| Crystal | Space group | Case | Method | Remark | Result | lab value |
|---|---|---|---|---|---|---|
| (100)-oriented Rh$_3$In surface | Pmmn | d$_{slab}$ = 9.0 Å | DFT-r2SCAN | - | mean NN distance 2.696 Å; vertical distance between the film's topmost and bottommost nuclei 7.192 Å; minimum atomic pair distance r$_{min}$ 2.669 Å | - |
| Al4TeSeS2 | Cm, monoclinic | - | PBE0 | - | calculated band gap 2.53 eV | - |
| TaNbCu2Al2 | Amm2 | neutral Cu-on-Al antisite (next to 2 Al, 4 Cu, 3 Nb and 3 Ta), 36-atom cell | DFT-r2SCAN | - | density of states within about 0.4 eV of the Fermi energy 0.701 states/eV per atom | - |
| (110)-oriented Ga$_2$SiS surface | I-42d | d$_{slab}$ = 7.8 Å | DFT-r2SCAN | - | conduction band minimum below the vacuum level 3.98 eV | - |
| HfMoO4 | I41/amd | Bi substituting for Mo, 1 in 4 | DFT-r2SCAN | - | calculated largest eigenvalue gap in the neighborhood of the Fermi level 1.152 eV; calculated energy of the lowest unoccupied state relative to the highest occupied state 0.000 eV | - |
| (10-10)-oriented MnAl$_5$ surface | P-62m | d$_{slab}$ = 4.0 Å | DFT (LDA) | doubtful | work function φ 4.30 eV | - |
| Cd$_4$ZnTe$_5$ | I-4 | - | WC | - | calculated largest eigenvalue gap in the neighborhood of the Fermi level 0.716 eV; calculated energy of the lowest unoccupied state relative to the highest occupied state 0.716 eV | Cd4ZnTe5 (alloy, F-43m): band gap = 1.57 eV (300 K, optical transmission cut-on) |
| Ru$_3$CoNi$_2$Al$_6$ | Amm2 | neutral vacant aluminum site (VAl) (next to 6 Al, 2 Co, 4 Ni and 2 Ru), 24 atoms/cell | DFT-PBEsol | - | density of states within about 0.4 eV of the Fermi energy 0.672 states/eV per atom | - |
| Sn$_5$Ge$_4$Si | Cm | - | DFT-HSE06 | - | density of states within about 0.4 eV of the Fermi energy 0.032 states/eV per atom | - |
| Nb$_3$TeI$_7$ | P3m1 | nanosheet, 3-layer slab | DFT (LDA) | doubtful | conduction band minimum below the vacuum level 4.39 eV | - |
| intermetallic NbMoAg2Al4 | Pmm2, orthorhombic | Pd on the Ag site (Pd(Ag)) (next to 2 Ag, 6 Al, 2 Mo and 2 Nb), 1/8 substitution | DFT-r2SCAN | - | density of states within about 0.4 eV of the Fermi energy 0.621 states/eV per atom | - |
| fct CoPt | - | substitutional palladium on the platinum site (PdPt), 1 out of 16 | PBEsol+DMFT | - | maximum dynamically screened moment of a d shell in the paramagnetic state 1.291 μ_B; largest equal-time local magnetic moment of any d shell 1.804 μ_B | - |
| AcOH | R-3m | neutral Ac interstitial, 24-atom cell, from the pure elements | PET-OMat-S (machine-learned potential) | - | defect formation enthalpy ΔH$_f$ 5.26 eV | - |
| FrHClBr | Pm | neutral vacant bromine site (VBr), 32 atoms/cell | DFT-r2SCAN | - | mean radial shift ⟨Δr⟩ of the defect's first neighbours (negative if inward) -1.240 Å; max. displacement of host atoms 1.245 Å | - |
| ZnAl$_2$Te$_4$ | P-42m | substitutional indium on the zinc site (InZn), 1 out of 4 | PBEsol+D3 | doubtful: the moment doesn't fit the electron count, so bands are partly filled on this k-mesh | net spin magnetisation per cell 0.853 μ_B; largest local spin magnetic moment μ$_{spin}$ 0.118 μ_B | - |
| V$_2$CdBr$_6$ | - | substitutional hafnium on the vanadium site (Hf$_{\mathrm{V}}$) in a sheet, 1 out of 10 | vdW-DF-cx | doubtful: it includes the strain energy of another functional's geometry | substitution energy E$_{sub}$ 0.07 eV | - |
| cubic Rb3Bi | Fm-3m | (110) surface, 6.3 Å film | AM05 | - | ionization potential 1.18 eV | - |
| CaSnS2 | P4/nmm | (100) surface, 8.1 Å film | DFT-HSE06 | - | ionization potential 5.01 eV | - |
| In4Sn3O12 | P1 | - | MVS | - | calculated band gap 2.16 eV | In4Sn3O12 (phase not stated): optical gap = 3.5 eV (film, 1e+21 carriers per cm³, 298 K, rough value, sputtered at room temperature, degenerate n-type, optical transmission) |
| (11-20)-oriented MgLuAlO$_4$ surface | R3m | d$_{slab}$ = 6.7 Å | DFT-PBEsol | - | ionization potential 5.57 eV | - |
| MgPSe3 | R-3 | sheet, 2 layers | MVS | - | harmonic average of the effective mass of holes over crystal directions 0.575 m_e | - |
| Nb2Pt | I4/mcm | (101) surface, 10.0 Å film | DFT-HSE06 | - | work function φ 4.33 eV | - |
| (110)-oriented NbPdSi surface | Pnma | d$_{slab}$ = 6.5 Å | DFT-r2SCAN | - | work function φ 4.18 eV | - |
| Hf$_5$TiN$_6$ | P2/m | neutral titanium on the hafnium site (TiHf) (site 3 of 3), 24-atom simulation cell, with respect to the elemental phases | DFT-HSE06 | doubtful: it includes the strain energy of another functional's geometry | defect formation enthalpy ΔH$_f$ 0.12 eV | - |